DFT results

orthorhombic sodium lanthanum zirconium oxide NaLaZr$_2$O$_6$ (space group Imm2, orthorhombic) was studied in r2SCAN, where its average volume per atom equals 13.5 A^3/atom.
Ba2ZrTiO6 (space group Pmm2) (+1% biaxial strain in the (001) plane) was studied in LDA, where its total energy per atom referenced to zero strain equals 2.758 meV atom⁻¹ and its average in-plane stress (σ$_{xx}$ + σ$_{yy}$)/2 (tensile > 0) equals 3.519 GPa.
Within MACE-MPA-0 (machine-learned potential), L12 Pt$_3$Ni (space group Pm$\bar{3}$m, cubic) is found to have a formation energy per atom of -0.06 eV atom⁻¹.
Within PBEsol, Co4HfTiGe4 (space group Cmmm) is found to have a formation energy per atom of -0.42 eV atom⁻¹.
Within PBEsol, Nb5Mn5Si6 (space group P31m) is found to have a DOS near E$_F$ (about ±0.4 eV) of 0.813 states/eV per atom, a DOS spin polarization near E$_F$ of -7.38 % and a largest single-site spin moment (m$_{max}$) of 2.715 Bohr magnetons.
Within rSCAN, LiBiO3 (space group R-3) is found to have a directionally averaged hole effective mass (harmonic mean) of 2.892 m_e.
Within PBEsol, hexagonal Cu$_5$Gd (+1% equibiaxial strain in (0001)) is found to have a N(E$_F$) of 0.643 states/eV per atom, a DOS spin polarization near E$_F$ of 7.65 % and an average in-plane stress (σ$_{xx}$ + σ$_{yy}$)/2 (tensile > 0) of 1.669 GPa.
Within SevenNet-0 (machine-learned potential), cubic AuSn$_2$ intermetallic (space group Fm$\bar{3}$m, cubic) (fixed AuGa$_2$ cell) is found to have a lowest zone-center optical phonon frequency (negative if imaginary) of 159.4 cm^-1.
hexagonal niobium molybdenum nitride NbMo$_2$N$_3$ (space group P$\bar{6}$m2, hexagonal) (-0.5% equibiaxial strain in (10$\bar{1}$0)) was studied in r2SCAN, where its average volume per atom equals 10.2 A^3/atom.
Within r2SCAN, hexagonal ordered Ti$_{0.5}$Hf$_{0.5}$Se$_2$ (space group P$\bar{6}$m2, hexagonal) is found to have a calculated bandgap energy of 0.00 eV.
cubic MnRhLi$_2$ intermetallic (space group Fm$\bar{3}$m, cubic) (P = 3 GPa) was studied in PBE, where its unit cell dimension a equals 5.880 angstrom, its theoretical density equals 5.610 g/cc, its nearest-neighbor distance averaged over all atoms equals 2.546 angstrom and its mean Li-site bond distance (CN = 8) equals 2.546 angstrom.
hexagonal zirconium tungsten oxide ZrWO$_2$ (space group P$\bar{6}$, hexagonal) was studied in PBE, where its average volume per atom equals 12.1 A^3/atom.
trigonal ZrSSe (space group P3m1, trigonal) was studied in rev-vdW-DF2, where its Voigt–Reuss–Hill shear modulus equals 24.70 GPa, its Young's modulus (Voigt–Reuss–Hill average) equals 60.08 GPa, its second-order elastic constant C$_{11}$ equals 120.9 GPa, its second-order elastic constant C$_{12}$ equals 24.92 GPa and its second-order elastic constant C$_{13}$ equals 8.78 GPa.
ZnCaSi$_2$O$_6$ clinopyroxene was studied in PBEsol, where its average volume per atom equals 11.1 A^3/atom. As measured, it has a volume of 11.18 Å³/atom (diffraction).
Within rev-vdW-DF2, cubic InN is found to have a bulk modulus K of 123 GPa. Measurements on InN (wurtzite, P63mc) find a bulk modulus of 144 GPa (X-ray diffraction).
tetragonal GaNaSeTe (space group P4/mmm, tetragonal) (fixed CuGaSeTe cell) was studied in PBE, where its nearest-neighbor distance averaged over all atoms equals 2.739 angstrom and its mean Na-site bond distance (CN = 6) equals 2.757 angstrom.
orthorhombic Au$_3$PdCu$_4$Sn$_4$ intermetallic (space group Amm2, orthorhombic) (uniaxial strain ε = -0.75% along [100]) was studied in PBEsol, where its DOS near E$_F$ (about ±0.4 eV) equals 0.299 states/eV per atom and its stress along the uniaxial loading direction (positive for tension) equals -1.058 GPa.
orthorhombic GaInSeTe (space group Fmmm, orthorhombic) (uniaxial strain ε = +1.5% along [010]) was studied in PET-OMAD-S (machine-learned potential), where its average volume per atom equals 27.0 A^3/atom.
monoclinic ruthenium cobalt nickel silicide RuCo$_2$NiSi$_8$ (space group Cm, monoclinic) (P = 12 GPa) was studied in PET-OMAD-S (machine-learned potential), where its average volume per atom equals 12.4 A^3/atom.
Within r2SCAN, tetragonal InBiO$_2$Te (space group I4mm, tetragonal) (remark: doubtful: it includes the strain energy of another functional's geometry) is found to have a formation energy per atom of -1.02 eV atom⁻¹.
Within PBE, rhombohedral lanthanum yttrium aluminum oxide LaYAl$_2$O$_6$ (space group R32, rhombohedral) (+0.5% equibiaxial strain in (0001)) is found to have an average volume per atom of 10.9 A^3/atom.
Within PBEsol, orthorhombic magnesium zirconium oxide Mg$_2$ZrO$_4$ (space group Imma, orthorhombic) (uniaxial strain ε = +3% along [010]) is found to have a distance from oxygen to the furthest atom in its first coordination sphere of 2.128 angstrom and an average strain perpendicular to the loading direction of -0.918 %.
hexagonal ScH$_2$Cl (space group P6/mmm, hexagonal) was studied in PBE, where its formation energy per atom equals -0.96 eV atom⁻¹.
Within PBEsol, polar orthorhombic ZrO$_2$ (-3% equibiaxial strain in (001)) (remark: doubtful) is found to have a directionally averaged hole effective mass (harmonic mean) of 1.570 m_e.
tetragonal barium hafnium titanium oxide Ba$_2$HfTiO$_6$ (space group P4/mmm, tetragonal) (P = 8 GPa) was studied in r2SCAN, where its directionally averaged hole effective mass (harmonic mean) equals 1.235 m_e.
orthorhombic Ta$_2$CN (space group Pmmm, orthorhombic) (ordered variant in Pmmm) was studied in PBEsol, where its DOS near E$_F$ (about ±0.4 eV) equals 0.366 states/eV per atom.
Ga3AlO6 (space group R3) (+2.4% uniaxial strain along [1-100], other dimensions held) was studied in MACE-MPA-0+D3(BJ) (machine-learned potential), where its total energy per atom referenced to zero strain equals 6.384 meV atom⁻¹ and its stress along the uniaxial loading direction (positive for tension) equals 8.725 GPa.
orthorhombic scandium cobalt germanide Sc$_3$Co$_2$Ge$_3$ (space group Cmcm, orthorhombic) was studied in PBE, where its unit cell dimension a equals 4.048 angstrom, its cell parameter along the b axis equals 9.881 angstrom and its cell length c equals 13.29 angstrom. In experiments on it, a = 4.078, b = 9.93, c = 13.243 Å (diffraction, on the paper's own axes).
tetragonal cesium indium bismuth chloride Cs$_2$InBiCl$_6$ (space group P4/mmm, tetragonal) (fixed Cs$_2$AuBiCl$_6$ cell) was studied in HSE06, where its calculated bandgap energy equals 0.00 eV.
rhombohedral perovskite NbKO$_3$ was studied in r2SCAN (remark: doubtful), where its electron effective mass m* equals 0.78 m_e.
cubic iron rhodium germanide Fe$_3$Rh$_2$Ge (space group Fd$\bar{3}$m, cubic) was studied in PBE, where its calculated E$_g$ sampled on the k-grid (possibly larger than the full-zone gap, set to 0 when less than 0.1 eV) equals 0.00 eV.
orthorhombic sodium bismuth selenide NaBiSe$_2$ (space group Imma, orthorhombic) was studied in PBE, where its average volume per atom equals 26.9 A^3/atom.